Simulation summary

[r2SCAN+U] FeSb2O6 [P-31m]: calculated least direct gap = 1.12 eV
[r2SCAN] KAlO2 [I-42d], species: K: energy to give off solid K = 2.92 eV per K atom, mass that the first step gives off as K = 36.2 %
[PBE] Cu3BS3 [Cmc21]: magnetic moment = 0.00 μB per atom
[PBEsol] LuScCuZn [P4/nmm]: density = 7.91 g/cm³, states at Fermi level = 0.73 per eV per atom
[PBE] Cs10Br3Cl7 [Cmmm]: volume = 80.7 Å³ per atom
[PBE] C15b AuBe5: magnetic moment = 0.00 μB per atom
[r2SCAN] pyrite-type SiP2: volume = 15.7 Å³ per atom; vs experimental value: volume 15.28 Å³/atom (diffraction)
[r2SCAN+U+rVV10] MnMoO4 [I-4]: volume = 27.2 Å³ per atom; vs experimental value: MnMoO4 (C2/m): volume 14.23 Å³/atom (diffraction)
[r2SCAN with the coupling to phonons] Ti2MoAl [Fm-3m]: Sommerfeld coefficient γ in r2SCAN = 10.88 mJ/(mol K²)
[r2SCAN] Mn2CdP2 [P-3m1]: formation energy = -0.37 eV per atom
[r2SCAN+rVV10] LaTeBr [Pmmn]: magnetic moment = 0.00 μB per atom
[r2SCAN] USc2Rh5B2 [P4/mbm]: density = 9.86 g/cm³, cohesive energy = 6.07 eV/atom, states at Fermi level = 0.471 per eV per atom
[r2SCAN] Be2SiON2 [P63mc]: density = 3.15 g/cm³, energy above competing phases = 27 meV/atom, cohesive energy = 6.01 eV/atom
[r2SCAN] Ag7ZrF15 [Cm] (remark: the magnetic order is undecided): magnetic moment = 0.02 μB per atom
[r2SCAN] orthorhombic SrSnO3 [Pnma]: magnetic moment = 0.00 μB per atom
[r2SCAN] CaMgF4 [I41/a]: formation energy = -3.98 eV per atom
[r2SCAN] NpCu2Si2 [I4/mmm], spin polarisation off: formation energy = -0.07 eV per atom
[r2SCAN+rVV10] Rb4Pb2Ti3O7 [P-1], spin polarisation off: density = 4.70 g/cm³, cohesive energy = 5.13 eV/atom
[HSE06] Sr3Ga2P4 [C2/c]: calculated least direct gap = 1.88 eV, density = 3.89 g/cm³; vs experimental value: density 3.931 g/cm³ (monoclinic, single crystal, 200 K, X-ray density)
[r2SCAN+rVV10] Ra3BiO3Br3 [P21/m]: formation energy = -2.38 eV per atom
[r2SCAN+U] Rb2FeTiO4 [I-4]: volume = 17.1 Å³ per atom
[PBE] NiSn [P63/mmc]: density = 8.39 g/cm³, energy above competing phases = -13 meV/atom, cohesive energy = 4.21 eV/atom, states at Fermi level = 0.54 per eV per atom
[PBE] Ba2CoN2 [I4/mmm]: density = 5.59 g/cm³, cohesive energy = 4.28 eV/atom, states at Fermi level = 0.55 per eV per atom
[r2SCAN] ZnCo4O8 [F-43m]: volume = 9.8 Å³ per atom
[r2SCAN+rVV10] KPd2AlO6 [P-31m]: bulk modulus = 68 GPa
[r2SCAN] half-Heusler TaPtGa: formation energy = -0.69 eV per atom
[PBE] FeZr(BO3)2 [R-3]: calculated least direct gap = 0.43 eV
[r2SCAN+U] CuMn2F6 [Cmc21]: largest atomic moment = 4.15 μB, magnetisation = 0.91 T, lead of parallel spins over the best other order = 11.2 meV per magnetic atom
[r2SCAN] Ca2C3 [P21/c]: density = 2.64 g/cm³, energy above competing phases = -146 meV/atom, cohesive energy = 5.68 eV/atom
[r2SCAN] MgNiP [I41md]: volume = 14.9 Å³ per atom
[r2SCAN] BaCd2P2 [Pnma]: volume = 25.3 Å³ per atom
[r2SCAN+D4] HClO [P212121]: density = 1.54 g/cm³, energy above competing phases = 174 meV/atom